{"formula": "LaTe3", "sg": "Cmcm", "xc": "PBEsol + spin-orbit coupling", "rms Fermi velocity [×10⁶ m/s]": 1.27, "Allen–Dynes logarithmically averaged phonon energy [meV]": 9.7, "Allen–Dynes root-mean-square phonon frequency ω2 [meV]": 11, "product λ⟨ω²⟩ of electron-phonon coupling strength and mean-square phonon energy [meV²]": 55, "energy below which phonons contribute 50% of the EPC constant λ [meV]": 9.9, "highest phonon energy ħω_max [meV]": 19}
{"formula": "orthorhombic RbAuO₂ (rubidium gold oxide)", "sg": "No. 63", "case": "300 K", "xc": "DFT-r2SCAN", "median speed of heat-carrying phonons along the highest-κ direction [km s⁻¹]": 3.7, "median τ of heat-carrying phonons along the κ_max direction [ps]": 2.4}
{"formula": "tetragonal AgCu₃O₄ (silver copper oxide)", "sg": "No. 84", "xc": "DFT-r2SCAN", "Ag RMS displacement per axis at 298 K [angstrom]": 0.115, "Cu RMS displacement per axis at 298 K [angstrom]": 0.096, "O RMS displacement per axis at 298 K [angstrom]": 0.109}
{"formula": "AgZn2GaSe4", "sg": "I-42m", "xc": "DFT-r2SCAN", "frequency of the highest polar LO mode [cm⁻¹]": 268}
{"formula": "TlCuAsO4", "sg": "C2/c", "xc": "DFT-r2SCAN", "Tl-projected mean phonon frequency [cm⁻¹]": 49, "Cu-projected mean phonon frequency [cm⁻¹]": 215, "As-projected mean phonon frequency [cm⁻¹]": 317, "O-projected mean phonon frequency [cm⁻¹]": 447}
{"formula": "hexagonal Ca₂Zn₆Ge₃ (calcium zinc germanide)", "sg": "No. 189", "xc": "DFT-r2SCAN", "phonon energy ħω below which 50% of the resistivity ρ(77 K) arises [meV]": 9.3}
{"formula": "orthorhombic Ba₂WO₅ (barium tungsten oxide)", "sg": "No. 62", "case": "holes in the valence band", "xc": "r²SCAN + spin-orbit coupling", "remark": "The holes are so heavy that they may hop rather than move in bands, which the calculation assumes", "Seebeck coefficient α for a doping density of 1e+18/cm³ at 300 K [μV K⁻¹]": 743, "Seebeck coefficient α for a doping density of 1e+19/cm³ at 300 K [μV K⁻¹]": 545, "Seebeck coefficient α for a doping density of 1e+20/cm³ at 300 K [μV K⁻¹]": 347, "Seebeck coefficient α for a doping density of 1e+21/cm³ at 300 K [μV K⁻¹]": 157}
{"formula": "triclinic V₉S₈ (vanadium sulfide)", "sg": "No. 1", "xc": "r²SCAN+U and HSE06", "frequency of the highest polar LO mode [cm⁻¹]": 392}
{"formula": "tetragonal In₂Te₃ (indium telluride)", "sg": "No. 109", "xc": "HSE06 + spin-orbit coupling", "Seebeck coefficient along a at zero doping and T = 900 K [μV K⁻¹]": 8, "undoped thermopower at 900 K with ∇T along c [μV K⁻¹]": -451}
{"formula": "orthorhombic TeO₂", "sg": "No. 26", "expt.": "TeO2 (P41212): volume = 14.70 Å³/atom (diffraction)", "xc": "r²SCAN+rVV10", "volume per atom [A^3/atom]": 15.1}
{"formula": "Cu2MgSiSe4", "sg": "Pmn21", "xc": "DFT-r2SCAN", "avg. on-site spring constant k of Cu [N/m]": 62, "avg. on-site spring constant k of Mg [N/m]": 88, "avg. on-site spring constant k of Si [N/m]": 229, "avg. on-site spring constant k of Se [N/m]": 144}
{"formula": "tetragonal GdCuOSe", "sg": "No. 129", "xc": "DFT-r2SCAN", "vib. free energy (50 K) [meV/atom]": 35, "vib. free energy (100 K) [meV/atom]": 31, "vib. free energy (200 K) [meV/atom]": 10, "vib. free energy (298 K) [meV/atom]": -21, "vib. free energy (600 K) [meV/atom]": -157, "vib. free energy (1000 K) [meV/atom]": -396}
{"formula": "rhombohedral Sr₆YAl(BO₃)₆", "sg": "No. 148", "case": "conduction-band electrons", "xc": "r²SCAN + spin-orbit coupling", "Seebeck coefficient α for a doping density of 1e+18/cm³ at 600 K [μV K⁻¹]": -500, "Seebeck coefficient α for a doping density of 1e+19/cm³ at 600 K [μV K⁻¹]": -305, "Seebeck coefficient α for a doping density of 1e+20/cm³ at 600 K [μV K⁻¹]": -129, "Seebeck coefficient α for a doping density of 1e+21/cm³ at 600 K [μV K⁻¹]": -27}
{"formula": "orthorhombic Ba₂MgZrS₅ (barium magnesium zirconium sulfide)", "sg": "No. 36", "case": "300 K", "xc": "r²SCAN+rVV10", "size of cubic forces relative to harmonic forces in per cent for classical thermal motion": 20, "percent of heat-carrying phonon scattering due to four-phonon processes": 8, "coherence contribution to lattice thermal conductivity in percent": 13}
{"formula": "SrAl2S4", "sg": "Cccm", "case": "at 300 K", "xc": "DFT-r2SCAN", "size of cubic forces relative to harmonic forces in per cent for classical thermal motion": 16, "percent of heat-carrying phonon scattering due to four-phonon processes": 9, "coherence contribution to lattice thermal conductivity in percent": 4}
{"formula": "cubic TaFeRuAl intermetallic", "sg": "No. 216", "xc": "DFT-r2SCAN", "ion-clamped dielectric constant": 27.9, "vibrational part of the static dielectric constant": 22.6, "refractive index": 5.28, "birefringence": 0.000, "below-gap reflectance": 0.465, "electronic dipole polarizability [Å³ per formula unit]": 11.7}
{"formula": "hexagonal La₃NiInS₇ (lanthanum nickel indium sulfide)", "sg": "No. 173", "xc": "DFT-r2SCAN", "S c-axis RMS displacement at 298 K [angstrom]": 0.101, "root mean square atomic displacement (S, ⊥ c, 298 K) [angstrom]": 0.101}
{"formula": "hexagonal Ti₅Ge₃N", "sg": "No. 193", "xc": "DFT-r2SCAN", "temperature coefficient of resistivity at 300 K [% per K]": 0.39, "volume resistivity at 77 K [μΩ cm]": 7.3, "8 nm wire resistivity at 300 K along the best of three axes [μΩ cm]": 52, "current-weighted MFP at 300 K [nm]": 3.6, "Drude relaxation time at 300 K [fs]": 12, "κel at 300 K from the Wiedemann–Franz relation [W/(m K)]": 11}
{"formula": "monoclinic Tl₂Mn(SO₄)₂·6H₂O", "sg": "No. 14", "xc": "r²SCAN+U+rVV10", "root-mean-square displacement of oxygen atoms along a at 298 K [angstrom]": 0.181, "O rms displacement from equilibrium along b, ⟨u_b²⟩^(1/2), at 298 K [angstrom]": 0.173, "O c-axis RMS displacement at 298 K [angstrom]": 0.176}
{"formula": "trigonal BiPtSbO₆", "sg": "No. 163", "xc": "DFT-r2SCAN", "volume per atom [A^3/atom]": 13.3}
{"formula": "Rb2CeSc2S6", "sg": "C2/m", "xc": "r²SCAN+rVV10", "avg. on-site spring constant k of Rb [N/m]": 35, "avg. on-site spring constant k of Ce [N/m]": 198, "avg. on-site spring constant k of Sc [N/m]": 128, "avg. on-site spring constant k of S [N/m]": 100}
{"formula": "monoclinic GeNb₂O₆", "sg": "No. 15", "xc": "DFT-r2SCAN", "E_hull [meV/atom]": 23, "crystal binding energy relative to isolated atoms [eV per atom]": 6.28, "density ρ [g/cc]": 5.17}
{"formula": "δ-GaSe", "sg": "No. 186", "expt.": "GaSe (P-6m2): bulk modulus = 28.6 GPa (the Reuss average, which is a lower bound, from measured elastic constants)", "xc": "r²SCAN+rVV10", "frequency-pressure slope of the highest phonon mode [cm-1/GPa]": 4.5, "−d ln ω_max/d ln V": 0.39, "lowest Grüneisen parameter among modes from 50 cm-1 upward": -0.2, "incompressibility [GPa]": 26}
{"formula": "rhombohedral VSb₃Se₈", "sg": "No. 166", "case": "600 K", "xc": "r²SCAN+rVV10", "median group velocity of heat-carrying phonons along the direction of lowest thermal conductivity [km s⁻¹]": 1.2, "median heat-carrier lifetime in the least thermally conductive direction [ps]": 32}